Simulation summary

Q: What does r2SCAN+D3(BJ) give for a neutral Sc vacancy defect (VSc) (site 2 of 3) in Pt4IrSc5 (P4/mmm, tetragonal) (relative to the pure elements, supercell of 40 atoms) (remark: doubtful)?
A: The formation energy is 3.03 eV.

Task: estimate the DFT (PBEsol) result for the (100) surface of Sr3AsBi (Pmmn) (9.6 Å film).
Answer: surface energy 0.71 J/m2

Task: estimate the DFT-LDA result for Si substituting for Ti in δ′-Ti2N (I41/amd) (12.5% Si).
Answer: density of states within about 0.4 eV of the Fermi level 0.524 states/eV per atom

Task: estimate the DFT (r2SCAN) result for Bi4AuPd(010) surface (P21/c, monoclinic) (6.8 Å thin film).
Answer: work function 4.21 eV

Task: estimate the hybrid DFT (HSE06) result for ordered InP0.5As0.5(100) surface (Pca21, orthorhombic) (10.9 Å thin film).
Answer: calculated smallest direct gap 1.085 eV

Task: estimate the DFT (PBEsol) result for Hf substituting for Ti (HfTi) (12-fold site) in Ga2CuTi6 (P-62m, hexagonal) (on 1 of 18 sublattice sites).
Answer: substitution energy 0.14 eV

Q: What does DFT (r2SCAN) give for Ag substituting for Cd (AgCd) in Zn2CdSe3 (I-4m2, tetragonal) (on 1 of 5 sublattice sites)?
A: The lattice constant a is 4.066 Å, the lattice constant c is 17.76 Å, the mean distance from the doped site to its 4 nearest neighbours is 2.603 Å and the change in volume per atom is -0.682 %.

Task: estimate the DFT (r2SCAN) result for AuMg2Ba(001) surface (Cmcm, orthorhombic) (8.4 Å thin film).
Answer: density of states within about 0.2 eV of the Fermi level 0.560 states/eV per atom

Task: estimate the DFT (PBEsol) result for NiPt4Fe5 (Pmmm, orthorhombic) (remark: without LO-TO splitting).
Answer: highest zone-center phonon frequency 259 cm-1

Task: estimate the GW (G₀W₀@r2SCAN) result for Li2O(001) surface (P42/mnm, tetragonal) (13.8 Å thin film) (remark: doubtful).
Answer: calculated smallest direct gap 5.603 eV

Q: What does r2SCAN+rVV10 give for Ge substituting for Ga (GeGa) (site 1 of 2) in GaSc3O6 (R-3, rhombohedral) (on 1 of 4 sublattice sites)?
A: The substitution energy is 3.03 eV.

Q: What does BEEF-vdW give for La2Ni2GeSi (P4mm)?
A: The density of states within about 0.4 eV of the Fermi level is 0.910 states/eV per atom.

Q: What does DFT (PBEsol) give for Ti5Pd3 (P4/mmm)?
A: The density of states within about 0.4 eV of the Fermi level is 0.923 states/eV per atom.

Task: estimate the r2SCAN+rVV10 result for neutral Sn on the Pt site (SnPt) in Pt2SnNbS8 (C2/m, monoclinic) (24-atom host supercell) (remark: doubtful: the cells may differ in a second way, such as a distortion that only some of them made, so their differences needn't come from the stated change).
Answer: density of states within about 0.4 eV of the Fermi level 0.191 states/eV per atom

Task: estimate the DFT (PBEsol) result for Sn2Rh2Sr(101) surface (I4/mmm, tetragonal) (12.3 Å thin film).
Answer: density of states within about 0.2 eV of the Fermi level 0.607 states/eV per atom

Q: What does vdW-DF-cx give for Co2CaAs2 (I4/mmm, tetragonal)?
A: The density of states within about 0.2 eV of the Fermi level is 0.578 states/eV per atom, the spin polarisation near the Fermi level is 23.03 % and the largest spin moment on one atom is 0.591 μB.
When it is measured, the ordered moment is 0.37 μB (for Co, 10 K, saturation magnetisation).

Q: What does hybrid DFT (HSE06) give for a neutral Ir vacancy (site 1 of 2) in Ti3Nb3Ir2 (Pmm2) (32-atom cell, from the pure elements) (remark: doubtful: it includes the strain energy of another functional's geometry)?
A: The formation energy is 5.54 eV.

Q: What does BEEF-vdW give for neutral Au on the Ca site (AuCa) in Ga4Au2YCa (Amm2, orthorhombic) (32-atom host supercell)?
A: The density of states within about 0.4 eV of the Fermi level is 0.336 states/eV per atom.

Q: What does hybrid DFT (HSE06) give for a neutral Hg vacancy defect (VHg) (site 3 of 3) in ordered Hg0.375Zn0.625S (Pm, monoclinic) (relative to the pure elements, supercell of 32 atoms) (remark: doubtful: it includes the strain energy of another functional's geometry)?
A: The formation energy is 3.34 eV.

Task: estimate the DFT (PBEsol) result for TiRb2BrCl5 (I4mm, tetragonal).
Answer: volume 27.6 Å³/atom

Task: estimate the DFT (r2SCAN) result for Sr2AgGa3Ge4 (P-4m2).
Answer: lattice constant a 4.606 Å and lattice constant c 10.23 Å

Q: What does DFT (r2SCAN) give for Sn substituting for As (SnAs) (9-fold site) in Rh6SrAs4 (P-6m2, hexagonal) (on 1 of 12 sublattice sites)?
A: The density of states within about 0.4 eV of the Fermi level is 0.471 states/eV per atom.

Task: estimate the HSE06+D3(BJ) result for a sheet of TiTe (P4/nmm) (4 layers).
Answer: calculated band gap 0.00 eV

Q: What does DFT (PBEsol) give for IrV2C (R3m, rhombohedral)?
A: The bulk modulus is 296 GPa.